## TiW₃ (123̄8) surface [R3̄m, no. 166]
r²SCAN results
work function: 4.11 eV

## CuIn₈O₈ (111) surface [Fm3̄m, no. 225]
r²SCAN results
work function: 3.86 eV

## ScMgAl₂ (101) surface [P4/mmm, no. 123]
r²SCAN results
work function: 3.68 eV

## Sc3Ni2In3 [P-62m], (10-10) surface, no spin
r²SCAN results
work function: 4.03 eV

## BaMgAg₄ (201) surface [Cmmm, no. 65]
r²SCAN results
work function: 2.99 eV

## ScW₂C₃ (101̄2) surface [P6₃/mmc, no. 194]
r²SCAN results
work function: 4.67 eV

## VSi₂ (100) surface [Fddd, no. 70]
r²SCAN results
work function: 4.70 eV
experimental value: VSi2 (P6422): work function 4.63 eV (photoemission in ultrahigh vacuum)

## VW₄ (123̄5) surface [R3̄m, no. 166]
r²SCAN results
work function: 4.21 eV

## ScTi₂Ru₃ (112̄1) surface [P3̄m1, no. 164]
r²SCAN results
work function: 3.63 eV

## spinel LiTi2O4 [Fd-3m], (111) surface
r²SCAN results
work function: 2.95 eV

## AcTiO₃ (121) surface [Pnma, no. 62]
r²SCAN results
work function: 2.83 eV

## KSiAs (101̄0) surface [P6₃mc, no. 186]
r²SCAN+rVV10 results
work function: 2.82 eV

## RhGa₈ (211) surface [I4/mcm, no. 140]
r²SCAN results
work function: 4.36 eV

## Hf₂Ta₆MoSn₃ (101) surface [Cccm, no. 66]
r²SCAN results
work function: 3.94 eV

## alpha-Ta₂C (0001) surface
r²SCAN results
work function: 4.95 eV

## Ra₂Pb (110) surface [Fm3̄m, no. 225]
r²SCAN results
work function: 2.31 eV

## Mn₂Si (001) surface [P4/nmm, no. 129]
r²SCAN results
work function: 3.85 eV

## LiPtGa (101̄3) surface [P6₃/mmc, no. 194]
r²SCAN results
work function: 3.84 eV

## Ni₃Pt (101̄1) surface [P6₃/mmc, no. 194]
r²SCAN results
work function: 4.62 eV

## Be₂Si (110) surface [Fm3̄m, no. 225]
r²SCAN results
work function: 4.49 eV

## Y₅SiS₄ (001) surface [I4/m, no. 87]
r²SCAN results
work function: 2.56 eV

## YPtSb [F-43m], (100) surface
r²SCAN results
work function: 3.75 eV

## Fe₃Co₄Ga (211) surface [Im3̄m, no. 229]
r²SCAN results
work function: 4.37 eV

## Ti2SiC [P63/mmc], (11-20) surface
r²SCAN results
work function: 3.11 eV

## TiVC₂ (101̄4) surface [R3̄m, no. 166]
r²SCAN results
work function: 4.11 eV

## LuHf7NiRh4Ir3Bi8 [R3m], (11-20) surface, no spin
r²SCAN+rVV10 results
work function: 4.04 eV

## HfZrO [P21/c], (30-2) surface
r²SCAN results
work function: 3.18 eV

## AcMg2Bi2 [P-3m1], (01-13) surface
r²SCAN+rVV10 results
work function: 3.43 eV

## Zr₃N₂ (112̄3) surface [R3̄c, no. 167]
r²SCAN results
work function: 3.61 eV

## TaWSi₄ (211) surface [P4/mmm, no. 123]
r²SCAN+rVV10 results
work function: 4.62 eV

## Nb6IrSi [P-4m2], (001) surface
r²SCAN results
work function: 3.74 eV

## TiTe₃ (001) surface [P2₁/m, no. 11]
r²SCAN+rVV10 results
work function: 4.83 eV